Q: What does CHGNet 0.3.0+D3(BJ) (machine-learned potential) give for zinc-blende aluminium arsenide (F-43m, No. 216) ((001) in-plane biaxial strain of -3%)?
A: The mean atomic volume is 22.4 Å³/atom.
Measurements on unstrained AlAs (F-43m) find a volume of 22.67 Å³/atom (diffraction).

Task: estimate the DFT-PBE result for MgZn3Se4 (P3m1, No. 156).
Answer: mean atomic volume 24.4 Å³/atom

Q: What does MACE-MPA-0 (machine-learned potential) give for La2TiGaO6 (P4/mmm, No. 123)?
A: The mean atomic volume is 12.2 Å³/atom.

Task: estimate the SevenNet-0 (machine-learned potential) result for dipalladium silicide (Pnma, No. 62).
Answer: mean atomic volume 14.6 Å³/atom
When Pd2Si (P-62m) is measured, the volume is 13.94 Å³/atom (diffraction).